DFT results

YBO3 in R32 by r2SCAN+rVV10 → bulk modulus 149 GPa [expt.: YBO3 (monoclinic pseudo-vaterite, C2/c): bulk modulus 164 GPa (high-pressure powder XRD)]
hexagonal Ho$_5$Si$_3$C in P6$_3$/mcm, No. 193 by r²SCAN → width of the hyperbolic range of photon energy 0.00 eV, chroma C* 7, lightness L* 73, redness a* -6, yellowness b* 1, least plasma energy over polarisations 1.24 eV
LiZnGaGeP2S2 in P-4 by HSE → calculated least direct gap 2.17 eV, density 3.52 g/cm³, energy above competing phases 28 meV/atom
tetragonal SnP$_2$ in P$\bar{4}$2$_1$m, No. 113, temperature: 900, bands: hse06, carriers: holes, doping: 19 by perturbation theory (r2SCAN) → electronic permittivity, as AMSET was given it 14.4
trigonal Li$_5$Al$_4$ in P$\bar{3}$m1, No. 164 by r²SCAN → formation energy -0.20 eV/atom
orthorhombic (BF$_3$)(PF$_3$) in P2$_1$2$_1$2$_1$, No. 19, element: P by the Bethe-Salpeter equation for an X-ray absorption spectrum (on r2SCAN's bands) → cross-section at the first peak of the P K edge by the Bethe-Salpeter equation 1.24 Mb
trigonal Ti$_3$Fe$_4$SiTe$_2$ (10$\bar{1}$1) surface in P3m1, No. 156, nonmagnetic calculation by r2SCAN+rVV10 (remark: may be polar) → surface energy 2.43 J/m2
orthorhombic LaRh$_2$PtB$_2$ in Cmmm, No. 65 by r²SCAN → formation energy -0.72 eV/atom
trigonal KLiZn$_2$As$_2$ in P$\bar{3}$m1, No. 164 by r2SCAN+rVV10 → density 4.39 g/cm³, energy above competing phases 32 meV/atom, cohesive energy 2.58 eV/atom
NaYZn2Te4 in P-3m1, (01-14) surface by r2SCAN+rVV10 → surface energy 0.45 J/m2
NaSi2As3 in Cc by r²SCAN → electronic permittivity by r2SCAN 11.62
trigonal Nd3O14PbSn3Ta in P3_121 by r²SCAN → formation energy -2.71 eV/atom
PbTh2O2 in I4/mmm, (116) surface by r²SCAN → work function 2.97 eV
tetragonal Ag$_3$Mg$_2$AuGe$_2$Te$_8$ (001) surface in P$\bar{4}$, No. 81 by r2SCAN+rVV10 → surface energy 0.43 J/m2
ScCdSbTe in P63mc by r²SCAN → volume 30.2 Å³/atom
YMgSeS in Cmcm by r²SCAN → calculated band gap 0.00 eV
LuSc2N2 in P-3m1 by r²SCAN → resistivity at 300 K 20.3 μΩ cm
SrWO4 in P21/c, temperature: 300 by Boltzmann equation in PBEsol → mean lattice thermal conductivity at 300 K by the Boltzmann equation in PBEsol 1.03 W/(m K), lattice thermal conductivity in its worst direction at 300 K by the Boltzmann equation in PBEsol 0.81 W/(m K), ratio of the best direction's lattice thermal conductivity to the worst's at 300 K by the Boltzmann equation in PBEsol 1.47, mean width of the phonons, as a share of their frequency, at 300 K by the Boltzmann equation in PBEsol 4.69 %, share of the lattice thermal conductivity that is tunnelling between modes at 300 K by the Boltzmann equation in PBEsol 48.75 % [expt.: SrWO4 (I41/a): thermal conductivity 3 W/(m K) (single crystal, 298 K)]
rhombohedral Pd$_2$HfS$_6$ in R$\bar{3}$m, No. 166, start: HSE06, carriers: electrons by G0W0 from HSE06 → electron mass by G0W0, in the lightest direction 0.45 mₑ, electron mass by G0W0, in the heaviest direction 1.18 mₑ, assured density-of-states mass of the electrons by G0W0 2.02 mₑ, complexity factor of the electrons by G0W0 7.3, assured complexity factor of the electrons by G0W0 6.8
orthorhombic SrMg(TeO$_3$)$_2$ in Pnma, No. 62 by r²SCAN → bulk modulus 32 GPa
orthorhombic Cs$_7$GaAs$_2$ in Immm, No. 71 by r²SCAN → bulk modulus 4 GPa
triclinic YScTe$_2$Se$_2$ in P$\bar{1}$, No. 2, temperature: 600, bands: hse06, carriers: electrons, doping: 19 by AMSET without the carriers' screening of phonons (r2SCAN's bands fitted to HSE06's, with spin-orbit coupling) → mobility of electrons at 600 K by AMSET 46 cm²/(V s), mobility of electrons at 600 K by AMSET along the second-best axis 1 cm²/(V s), share of polar phonons in the pure crystal's scattering of electrons at 600 K 66 %, rate at which polar phonons scatter electrons in the pure crystal at 600 K 110.7 per ps, mobility with 10¹⁹ electrons per cm³ at 600 K by AMSET 43 cm²/(V s), conductivity with 10¹⁹ electrons per cm³ at 600 K by AMSET 69 S/cm
tetragonal SmNiBC (001) surface in P4/nmm, No. 129, nonmagnetic calculation by r²SCAN → work function 2.67 eV
monoclinic ThMn$_2$Fe$_2$P$_{12}$ in C2/m, No. 12, double counting: fixed, bands: r2scan, kelvin: 600 by r2SCAN+DMFT at 600 K with a fixed double counting, paramagnetic, with an assumed rate for phonons → resistivity at 600 K by DMFT 340 μΩ cm